the study of a defect (r2SCAN, against HSE06's band edges, with one trapped carrier's self-interaction removed) run on cadmium beryllium sulfide CdBe2S3 [Cmc2_1, No. 36], Li_{Be} finished: E_f(defect) at EF = (EV + EC)/2 for the most favorable chemical potentials = -0.13 eV
DFT-r2SCAN run on YPb2Ge [Cmcm], (010) surface finished: vacuum work function = 4.05 eV
DFT-r2SCAN run on nickel platinum silicide Ni7PtSi8 [P-1, No. 2] finished: formation energy = -0.50 eV/atom
r2SCAN+rVV10 run on rock-salt MnTe [Fm-3m] finished: cell volume per atom = 24.4 Å³/atom; vs measured: volume 26.73 Å³/atom (diffraction)
a learned potential, on slabs that it relaxed and DFT didn't run on KZrBi [I4/mmm], face: (0 0 1) finished: area-weighted surface energy of the Wulff shape (MLIP-relaxed slabs, no DFT relaxation) = 0.36 J/m2, area fraction of the dominant facet family in the Wulff shape (MLIP-relaxed slabs, no DFT relaxation) = 64 %, flatness of the Wulff polyhedron based on surface slabs relaxed only with a machine-learned force field = 3.72, elongation of the equilibrium crystal shape from slabs relaxed with a machine-learned potential rather than DFT = 1, ECS sphericity from MLFF-relaxed slabs without DFT relaxation = 0.70, Wulff area fraction of {001} from slabs relaxed with a machine-learned potential and not with DFT = 64 %
DFT-r2SCAN run on Y5Co4Ga3 [Pm] finished: net spin moment = 0.01 μB/atom
r2SCAN+rVV10 run on LaIr intermetallic [Cmcm, No. 63], (010) facet finished: surface energy σ = 0.98 J/m2
DFT-r2SCAN run on copper magnesium titanium oxide Cu2MgTiO4 [P2/c, No. 13] finished: cell volume per atom = 11.3 Å³/atom